We ran r2SCAN+U on AgF6FePd [R3, rhombohedral] and found that its enthalpy of formation is -1.90 eV per atom.
When GdNi4Y [F-43m, cubic] is calculated with r²SCAN, the enthalpy of formation is -0.35 eV per atom.
We ran r²SCAN on NiScSi [P-62m, hexagonal] and found that its enthalpy of formation is -0.80 eV per atom.
We ran r²SCAN on Na2SiSn [C2/c, monoclinic] and found that its enthalpy of formation is -0.12 eV per atom.
When Ac2NiO6Tc [P21, monoclinic] is calculated with r2SCAN+U, the enthalpy of formation is -2.73 eV per atom.
When antiperovskite AuORb3 [Pm-3m, cubic] is calculated with r²SCAN, the enthalpy of formation is -0.75 eV per atom.
We ran GGA-PBE on Ag3P11 [Cm, monoclinic] and found that its enthalpy of formation is -0.06 eV per atom.
We ran r²SCAN on Sc3Ir2PdAl3 [P-62m] and found that its enthalpy of formation is -0.95 eV per atom.
We ran r2SCAN+U on BaCl4Cr [I4/mcm, tetragonal] and found that its enthalpy of formation is -2.11 eV per atom.
We ran r²SCAN on AgCl4Ga [Cmcm, orthorhombic] and found that its enthalpy of formation is -1.13 eV per atom.
We ran GGA-PBE on O3Sc2 [C2/c, monoclinic] and found that its enthalpy of formation is -3.45 eV per atom. Experiment gives O3Sc2 (Ia-3) a formation enthalpy of -1910.6 kJ/mol.
When Hg3NaRh [Pm-3m, cubic] is calculated with r²SCAN, the enthalpy of formation is -0.05 eV per atom.
We ran GGA-PBE on Gd3In [Pm-3m] and found that its enthalpy of formation is -0.31 eV per atom.
We ran r²SCAN on Mg3Na4Nb2O10 [P1, triclinic] and found that its enthalpy of formation is -2.62 eV per atom.
We ran r²SCAN on C3KN3Nb [P-6m2, hexagonal] and found that its enthalpy of formation is 0.14 eV per atom.
When GeLiNaO3 [P21, monoclinic] is calculated with r²SCAN, the enthalpy of formation is -2.04 eV per atom.
When F8HgNa4Pd [Cmmm, orthorhombic] is calculated with r²SCAN, the enthalpy of formation is -2.30 eV per atom.
When Cu2LiNbS4 [I-4, tetragonal] is calculated with r²SCAN, the enthalpy of formation is -0.88 eV per atom.
When TlReSe2 [R3] is calculated with r2SCAN+rVV10, the enthalpy of formation is -0.34 eV per atom.
We ran HSE on cubic perovskite KO3U and found that its enthalpy of formation is -3.17 eV per atom. Measurements on KO3U (Pm-3m) find a formation enthalpy of -1522.9 kJ/mol (powder, 298.15 K, solution calorimetry).
When LiMnO2 [Pmmn, orthorhombic] is calculated with HSE, the enthalpy of formation is -2.05 eV per atom. Experimentally, LiMnO2 (Pmmn) has a formation enthalpy of -839.4 kJ/mol (powder, 300 K).
When F6NiTc [R-3, rhombohedral] is calculated with r2SCAN+U, the enthalpy of formation is -2.43 eV per atom.
When MgMn2O6Sr [Pmn21, orthorhombic] is calculated with r2SCAN+U, the enthalpy of formation is -2.33 eV per atom.
We ran r²SCAN on CuNSSi [Pca21, orthorhombic] and found that its enthalpy of formation is -0.74 eV per atom.
We ran GGA-PBE on Mn2Hf3Ta2O13 [C2/m] and found that its enthalpy of formation is -2.78 eV per atom.
When La2O13Pa4 [C2/m, monoclinic] is calculated with r²SCAN, the enthalpy of formation is -3.83 eV per atom.
We ran GGA-PBE on AgAlS2 [P3m1, trigonal] and found that its enthalpy of formation is -0.70 eV per atom.
We ran r²SCAN on MnTe4Zn3 [R3m, rhombohedral] and found that its enthalpy of formation is -0.57 eV per atom.
When As2BeK2 [C2/c, monoclinic] is calculated with HSEsol, the enthalpy of formation is -0.40 eV per atom.
We ran r2SCAN+rVV10 on As2CuLi2Ru [P4/nmm, tetragonal] and found that its enthalpy of formation is -0.49 eV per atom.
We ran r²SCAN on Cu3Ni4O7 [R3, rhombohedral] and found that its enthalpy of formation is -0.90 eV per atom.
We ran r²SCAN on AlH2SnTi6 [Fm-3m, cubic] and found that its enthalpy of formation is -0.41 eV per atom.